First-principles data

| Crystal | Symmetry | Case | Functional | Remark | Result | experiment |
|---|---|---|---|---|---|---|
| CoTi | Pm-3m | - | PBEsol | - | average band velocity magnitude at E_F 3.278 10⁵ m/s; spin polarization near E_F 9.75 %; largest atomic spin magnetic moment 0.693 μ_B | - |
| L10 CuNi | - | uniaxial strain ∥ [110]: -0.5% | optB88-vdW | - | average band velocity magnitude at E_F 2.797 10⁵ m/s; E_strained − E_unstrained 0.067 meV atom⁻¹; applied uniaxial stress (σ > 0 for tension) -0.437 GPa | - |
| AgPt3 | Cmmm | - | r2SCAN | doubtful | average band velocity magnitude at E_F 5.067 10⁵ m/s | - |
| PdCdLi2 | Fm-3m | - | PBEsol | doubtful | average band velocity magnitude at E_F 8.809 10⁵ m/s | - |
| MnS | P63/mmc | under 2 GPa pressure | rSCAN | doubtful | average band velocity magnitude at E_F 3.622 10⁵ m/s | - |
| BiSnCuAu | P3m1 | - | PBEsol | doubtful | average band velocity magnitude at E_F 8.127 10⁵ m/s | - |
| full-Heusler AlFeCo2 | - | - | PBE | - | average band velocity magnitude at E_F 6.383 10⁵ m/s; largest atomic spin magnetic moment 2.741 μ_B | CoFe0.5Al0.5 (Pm-3m): ordered moment 2.68 μB (film, 10 nm, for Fe, 300 K, XMCD sum rules) |
| BaGd | Pm-3m | -2% biaxial strain in the (001) plane | LDA | - | average band velocity magnitude at E_F 1.355 10⁵ m/s; largest atomic spin magnetic moment 6.853 μ_B; E_strained − E_unstrained -2.300 meV atom⁻¹; average in-plane stress (tensile positive) 0.570 GPa | - |
| hcp Re | P63/mmc | +1.6% uniaxial strain along [1-100] | r2SCAN | doubtful | average band velocity magnitude at E_F 5.016 10⁵ m/s | - |
| EuO | Fm-3m | uniaxial strain ∥ [111]: +1% | LAK | - | average band velocity magnitude at E_F 1.361 10⁵ m/s; largest atomic spin magnetic moment 6.475 μ_B; E_strained − E_unstrained 0.579 meV atom⁻¹; applied uniaxial stress (σ > 0 for tension) 1.361 GPa | unstrained EuO (rock salt, Fm-3m): ordered moment 6.9 μB (for Eu) |
| Sb | Pm-3m | - | WC | - | average band velocity magnitude at E_F 15.86 10⁵ m/s | - |
| PbNa | P4/mmm | - | rSCAN | doubtful | average band velocity magnitude at E_F 11.20 10⁵ m/s | - |